Computed values

Calculations on Pb₃Si₂C₃ (Fmm2) with HSE06 hybrid DFT yield a calculated E_gap of 0.00 eV.

With WC, we obtain for ordered Sr₁.₅Ca₁.₅Zn (Pmm2) a calculated E_gap of 0.00 eV.

With DFT (PBEsol), we obtain for Nb₃Mo₂Rh (Cmmm) a calculated E_gap of 0.00 eV.

Calculations on NbMoCo₃Al₃ (Pmm2) with DFT (PBEsol) yield a calculated E_gap of 0.00 eV.

With HSE06 hybrid DFT, we obtain for HfTi3CN2 (P1) (-2.4% uniaxial strain along [100], other dimensions held) a calculated E_gap of 0.00 eV.

When unstrained IrSn2 (Fm-3m) is measured, the band gap is 0 eV (a metal, no gap). Calculations on IrSn₂ (Fm3̄m) (+0.8% biaxial strain parallel to (001)) with HSE06 hybrid DFT yield a calculated E_gap of 0.00 eV.

Measurements on unstrained CdP2 (P43212) find a band gap of 2.02 eV (single crystal, 293 K). Calculations on CdP2 (Pna21) (-1% biaxial strain in the (100) plane) with MVS yield a calculated E_gap of 1.73 eV.

Calculations on GaVO4 (Cmcm) (-1.5% uniaxial strain along [100]) with DFT-LDA yield a calculated E_gap of 3.15 eV.

With GW (G₀W₀@HSE06), we obtain for ordered Mg₀.₂₅Hg₀.₇₅S (R3m) a calculated E_gap of 1.05 eV.

With r2SCAN meta-GGA, we obtain for RuCu₃Al₈ (C222) (+3.6% equibiaxial strain in (010), other strain components zero) a calculated E_gap of 0.00 eV.

With TPSSh, we obtain for MgCdHg₂Se₄ (Pmm2) a calculated E_gap of 0.94 eV.

Calculations on Ge4SeTe3 (Pm) (at 2 GPa) with LMBJ yield a calculated E_gap of 0.39 eV.

Calculations on K₃Au₂Br₅ (I4/mmm) with HSE06 hybrid DFT yield a calculated E_gap of 1.09 eV.

When Kr (solid) at ambient pressure is measured, the band gap is 11.6 eV (direct). With HISS, we obtain for Kr (Im3̄m) (P = 2 GPa) a calculated E_gap of 9.47 eV.

Calculations on CsLaSTe (R3m) (-3.6% equibiaxial strain in (0001), other strain components zero) with AM05 yield a calculated E_gap of 1.37 eV.

With DFT (PBEsol), we obtain for TiVO4 (Pmn21) (on the lattice of VWO4) a calculated E_gap of 0.00 eV.

With HSE06 hybrid DFT, we obtain for HfVSb (I4/mmm) (+1% biaxial strain parallel to (110)) a calculated E_gap of 0.00 eV.

Calculations on LiH₂I (P2₁/m) (-0.75% biaxial strain parallel to (001)) with revPBE0 yield a calculated E_gap of 6.66 eV.

Calculations on Co4Pd3 (I4/mmm) with PBEsol+DMFT yield a calculated E_gap of 0.00 eV.

Calculations on NbCoNiCu (Pmmm) with HSEsol yield a calculated E_gap of 0.00 eV.

Calculations on GaIn₅As₃Sb₃ (Pmm2) (+1.2% strain applied along the [100] axis) with r2SCAN0 (remark: doubtful: the run may have ended in a false, metastable or unconverged electronic or spin state) yield a calculated E_gap of 0.18 eV.

With HSE12, we obtain for ordered HgSe₀.₇₅S₀.₂₅ (Cm) a calculated E_gap of 2.16 eV.

Calculations on CdZn₂BiSb (P3̄m1) with DFT-LDA yield a calculated E_gap of 0.00 eV.

Calculations on In₂AlAs₃ (I4/mmm) with DFT-LDA yield a calculated E_gap of 0.00 eV.

With OFR2, we obtain for NbWB₂ (Amm2) a calculated E_gap of 0.00 eV.

Calculations on ordered TiSe₁.₇₅Te₀.₂₅ (P3m1) with N12 yield a calculated E_gap of 0.00 eV.

In experiments on NbS2 (phase not stated), the band gap is 0 eV (a metal, no gap). Calculations on NbS₂ (R3m) with vdW-DF-cx yield a calculated E_gap of 0.00 eV.

Calculations on Hf₂Zr₂NbN₅ (R3̄m) with TM yield a calculated E_gap of 0.00 eV.

Calculations on Sc5SeS4 (Immm) (-1% uniaxial strain along [100]) with DFT (PBEsol) yield a calculated E_gap of 0.00 eV.

Calculations on HfScRu (Pmmm) with r2SCAN meta-GGA yield a calculated E_gap of 0.00 eV.

Calculations on ordered Ag₄Al₁.₅Ga₁.₅ (Pm) (ordered Pm structure with 67% unlike-atom pairs) with HSE12s yield a calculated E_gap of 0.00 eV.

Calculations on Sc2In2As3F3 (C2) with evGW0@r2SCAN yield a calculated E_gap of 0.92 eV.